formula  symmetry  system  theory  remark  result  experiment
Sr₁₁Co₂Si₁₀  C2/m  -  DFT-PBE  -  calculated gap between filled and empty bands at the mesh's k-points, which can be wider than the band gap (0 if under 0.1 eV) 0.00 eV  -
ordered Cs₀.₅Rb₀.₅Cl  P4/mmm  (001) plane strained biaxially by +2%  PET-MAD-S 1.6 (machine-learned potential)  -  volume 34.1 Å³ per atom  -
Ti₂N₂O  Cmc2₁  -  DFT (LDA)  -  volume 15.9 Å³ per atom  -
SnSTe  P6₃mc  with the lattice vectors of WSTe  DFT (LDA)  -  density of states within about 0.2 eV of the Fermi level 0.584 states/eV per atom  -
Al3BSb4  P-43m  -  DFT-PBE  -  volume 26.9 Å³ per atom  -
ordered Mg₀.₅Hg₀.₅S  P4̄m2  (001) plane strained biaxially by -3.6%  DFT-r2SCAN  -  calculated smallest direct gap 1.424 eV  -
Lu₄P₂O₃  P6̄m2  -  SevenNet-0+D3(BJ) (machine-learned potential)  without LO-TO splitting  top optical phonon 568 cm⁻¹  -
AgCrS₂ (silver chromium disulfide)  C2/m  -  MACE-MPA-0 (machine-learned potential)  doubtful  volume 20.0 Å³ per atom  AgCrS2 (R3m): volume 18.11 Å³/atom (diffraction)